{"formula": "romarchite (SnO)", "case": "+0.5% equibiaxial strain in (001)", "lab value": "unstrained SnO (P4/nmm): volume 17.48 Å³/atom (diffraction)", "xc": "LDA", "volume [Å³/atom]": 16.8}
{"formula": "Ga3InTe4", "sg": "P3m1, No. 156", "xc": "PBE+D3(BJ)", "formation energy [eV/atom]": -0.29}
{"formula": "In2GaAlSe6", "sg": "R3", "xc": "PBE", "remark": "doubtful: it includes the strain energy of another functional's geometry", "formation energy [eV/atom]": -0.56}
{"formula": "WIr", "sg": "Pm-3m", "xc": "LDA+SOC", "remark": "doubtful: it includes the strain energy of another functional's geometry", "formation energy [eV/atom]": 0.42}
{"formula": "hcp Au", "sg": "P63/mmc", "lab value": "Au (fcc, Fm-3m): bulk modulus 167 GPa (298 K)", "xc": "EAM (force field)", "bulk modulus [GPa]": 169}
{"formula": "Sr2AlBiO6", "sg": "Fm-3m", "case": "at 3 GPa", "xc": "PBEsol", "electron effective mass [m_e]": 0.19}
{"formula": "GeP", "case": "ultrathin sheet, both in-plane lattice constants changed by +1.2%", "xc": "PET-OMat-S (machine-learned potential)", "energy relative to the unstrained cell [meV/atom]": 2.291, "mean in-plane stress, positive in tension [N/m]": 1.000}
{"formula": "WV2NbSi8", "sg": "Pmmm, No. 47", "xc": "PET-OMat-S (machine-learned potential)", "bulk modulus [GPa]": 175}
{"formula": "NbLaSr2O6", "sg": "P4/mmm, No. 123", "xc": "r²SCAN+rVV10", "remark": "doubtful: it includes the strain energy of another functional's geometry", "formation energy [eV/atom]": -3.02}
{"formula": "Al3YN4", "sg": "Cmmm, No. 65", "xc": "LDA", "remark": "doubtful: it includes the strain energy of another functional's geometry", "formation energy [eV/atom]": -1.53}
{"formula": "Hg2TeS", "sg": "Cm, No. 8", "xc": "LDA", "volume [Å³/atom]": 29.0}
{"formula": "CoTe", "sg": "P63/mmc, No. 194", "case": "P = 2 GPa", "lab value": "CoTe (B8, P63/mmc) at ambient pressure: density 8.77 g/cm³; CoTe (NiAs type, P63/mmc) at ambient pressure: a = 3.886, c = 5.36 Å", "xc": "PBEsol", "lattice constant a [Å]": 3.829, "lattice constant c [Å]": 5.175, "density [g/cm³]": 9.430, "mean distance to the nearest neighbour [Å]": 2.561, "mean distance from the Te site to its 6 nearest neighbours [Å]": 2.561}
{"formula": "AlInPSb", "sg": "Pmm2, No. 25", "case": "+0.75% equibiaxial strain in (010)", "xc": "SevenNet-l3i5+D3(BJ) (machine-learned potential)", "volume [Å³/atom]": 27.3}
{"formula": "WC-type WN", "lab value": "volume 10.23 Å³/atom (diffraction)", "xc": "MACE-MPA-0 (machine-learned potential)", "volume [Å³/atom]": 9.8}
{"formula": "GaB2P3", "sg": "Cmc21, No. 36", "case": "+2.4% equibiaxial strain in (100)", "xc": "PBE", "lattice constant a [Å]": 3.363, "lattice constant b [Å]": 18.50, "lattice constant c [Å]": 5.791, "density [g/cm³]": 3.397, "mean distance to the nearest neighbour [Å]": 2.063, "shortest distance from B to its first shell of neighbours [Å]": 2.007}
{"formula": "Cr3Ru3P2", "sg": "Pm", "case": "on the lattice of Mo3Ru3P2", "xc": "LDA", "theoretical band gap [eV]": 0.00}
{"formula": "Zn2CuO3", "sg": "P3m1, No. 156", "xc": "PBE", "volume [Å³/atom]": 12.2}
{"formula": "Zr3SnO8", "sg": "Immm", "xc": "r²SCAN", "lowest optical phonon at the zone centre (negative if imaginary) [cm⁻¹]": 69.30, "mean electronic relative permittivity": 4.505, "long-wavelength refractive index (mean over directions)": 2.123}
{"formula": "spinel Cr2MgO4", "case": "uniaxial strain ∥ [111]: -1.6%", "xc": "rigid-ion Morse (force field)", "remark": "not the ground state", "energy relative to the unstrained cell [meV/atom]": 1.982, "uniaxial stress, positive in tension [GPa]": -3.712}
{"formula": "anatase HfO2", "sg": "I41/amd", "xc": "r²SCAN", "remark": "doubtful", "hole mass (harmonic mean over directions) [m_e]": 1.109}
{"formula": "TiLaO3", "sg": "R-3c, No. 167", "xc": "PBEsol", "lattice constant a [Å]": 5.574, "lattice constant c [Å]": 13.37, "density [g/cm³]": 6.503, "mean distance to the nearest neighbour [Å]": 2.079}
{"formula": "ReMoS4", "sg": "P-6m2, No. 187", "xc": "rev-vdW-DF2", "density of states within about 0.2 eV of the Fermi level [states/eV per atom]": 0.617}
{"formula": "CrCuO4", "case": "ultrathin sheet", "xc": "RPBE", "work function [eV]": 6.78}
{"formula": "AlAuPI", "sg": "R3m, No. 160", "case": "at the lattice parameters of AuAlPBr", "xc": "PBE", "density of states within about 0.2 eV of the Fermi level [states/eV per atom]": 0.371, "mean Fermi velocity [10⁵ m/s]": 4.867}
{"formula": "CoGe2", "sg": "Cmce, No. 64", "lab value": "CoGe2 (face-centered orthorhombic): density 7.5 g/cm³", "xc": "PBEsol", "lattice constant a [Å]": 10.77, "lattice constant b [Å]": 5.587, "lattice constant c [Å]": 5.589, "density [g/cm³]": 8.067, "mean distance to the nearest neighbour [Å]": 2.441, "shortest distance from Co to its first shell of neighbours [Å]": 2.437}
{"formula": "cubic TiBaO3", "case": "(001) biaxial strain, ε∥ = +3%, ε⊥ = 0", "xc": "PBE", "remark": "doubtful", "hole mass (harmonic mean over directions) [m_e]": 1.231}
{"formula": "β-GaLiO2", "case": "uniaxial strain ∥ [010]: -1%", "lab value": "GaLiO2 (Pna21): optical gap 5.6 eV (at an unstated temperature, on a sample made by ion exchange)", "xc": "HSE06@PBE", "theoretical band gap [eV]": 5.04}
{"formula": "TiZrCaBaO6", "sg": "F-43m, No. 216", "xc": "SevenNet-l3i5+D3(BJ) (machine-learned potential)", "volume [Å³/atom]": 13.4}
{"formula": "ZnCdSeTe", "sg": "R3m, No. 160", "xc": "PBE", "theoretical band gap [eV]": 0.76}
{"formula": "Zr2V3Fe", "sg": "R-3m", "xc": "MACE-MPA-0 (machine-learned potential)", "formation energy [eV/atom]": -0.11}
{"formula": "CdMgB4H16", "sg": "Cmm2, No. 35", "xc": "LDA", "theoretical band gap [eV]": 4.22}
{"formula": "chalcopyrite AlAgSe2", "case": "(100) biaxial strain, ε∥ = -4.5%, ε⊥ = 0", "xc": "PET-OMAD-S+D3(BJ) (machine-learned potential)", "energy relative to the unstrained cell [meV/atom]": 44.06, "mean in-plane stress, positive in tension [GPa]": -7.451}